Q: What does r²SCAN give for AlNi$_{4}$Pt$_{2}$Ge$_{5}$ (space group I4/mmm)?
A: The formation enthalpy is -0.09 eV per atom.

Task: estimate the PET-OMat-S (machine-learned potential) result for Pd$_{3}$VSe$_{4}$ (space group P$\bar{4}$3m).
Answer: formation enthalpy -0.48 eV per atom

Task: estimate the DFT-LDA result for Mo$_{2}$HfSe$_{5}$Te (space group Cm) (remark: doubtful: it includes the strain energy of another functional's geometry).
Answer: formation enthalpy -0.71 eV per atom

Task: estimate the PBEsol+SOC result for Ti2PdAgAl2 (space group P-6m2) (remark: doubtful: it includes the strain energy of another functional's geometry).
Answer: formation enthalpy -0.44 eV per atom

Task: estimate the SevenNet-l3i5 (machine-learned potential) result for Pt$_{6}$Sc$_{2}$YCa$_{3}$ (space group C2).
Answer: formation enthalpy -1.04 eV per atom

Q: What does HSE give for AgCuSc$_{2}$Se$_{4}$ (space group Cm)?
A: The formation enthalpy is -1.30 eV per atom.

Q: What does RPA@r²SCAN give for famatinite Cu$_{3}$SbS$_{4}$?
A: The formation enthalpy is -0.36 eV per atom.
In experiments on it, the formation enthalpy is -248 kJ/mol (powder, 298 K, EMF).

Task: estimate the MACE-MPA-0 (machine-learned potential) result for Cs$_{2}$Ge$_{2}$O$_{3}$ (space group R$\bar{3}$m).
Answer: formation enthalpy -1.50 eV per atom

Q: What does HSE give for AlGa$_{2}$BAs$_{4}$ (space group R3m) (remark: doubtful: it includes the strain energy of another functional's geometry)?
A: The formation enthalpy is -0.25 eV per atom.

Q: What does GGA-PBEsol give for Ga$_{2}$BaSeSTe$_{2}$ (space group Ama2)?
A: The formation enthalpy is -0.93 eV per atom.

Task: estimate the DFT-LDA result for AlAuTi (space group P$\bar{6}$m2).
Answer: formation enthalpy -0.51 eV per atom

Task: estimate the rSCAN result for Ag$_{2}$AcBSe$_{2}$S$_{2}$ (space group C2) (remark: doubtful: it includes the strain energy of another functional's geometry).
Answer: formation enthalpy -0.93 eV per atom

Task: estimate the HSE result for ZnHfN2 (space group I-42d) (remark: doubtful: it includes the strain energy of another functional's geometry).
Answer: formation enthalpy -0.96 eV per atom

Task: estimate the MACE-MPA-0 (machine-learned potential) result for MoWTa$_{2}$C$_{4}$ (space group Pmm2).
Answer: formation enthalpy -0.20 eV per atom

Q: What does PET-OMat-S (machine-learned potential) give for CoRu$_{4}$Mo (space group R3)?
A: The formation enthalpy is 0.02 eV per atom.

Task: estimate the RPA@r²SCAN result for YPt2Li (space group I4/mmm).
Answer: formation enthalpy -0.90 eV per atom

Task: estimate the HSE result for Zr$_{6}$Mo$_{2}$TiN$_{3}$ (space group C2/m).
Answer: formation enthalpy -0.82 eV per atom

Task: estimate the GGA-PBEsol result for Y$_{2}$MgO$_{4}$ (space group Cmce).
Answer: formation enthalpy -3.25 eV per atom

Task: estimate the MS-B86bl result for B19 PtNb (remark: doubtful: it includes the strain energy of another functional's geometry).
Answer: formation enthalpy -0.71 eV per atom

Q: What does DFT-LDA give for Fe$_{2}$Ba$_{2}$OSe$_{2}$F$_{2}$ (space group I4/mmm)?
A: The formation enthalpy is -2.21 eV per atom.

Task: estimate the HSE result for Cs$_{4}$Br$_{3}$I (space group Cmmm).
Answer: formation enthalpy -1.91 eV per atom

Task: estimate the r²SCAN result for Pb$_{3}$SnBa$_{2}$O$_{6}$ (space group P1).
Answer: formation enthalpy -1.85 eV per atom

Q: What does r²SCAN give for Ta2Nb2C3 (space group R3m)?
A: The formation enthalpy is -0.67 eV per atom.

Task: estimate the GGA-PBEsol result for full-Heusler Fe$_{2}$TiGe (space group Fm$\bar{3}$m).
Answer: formation enthalpy -0.56 eV per atom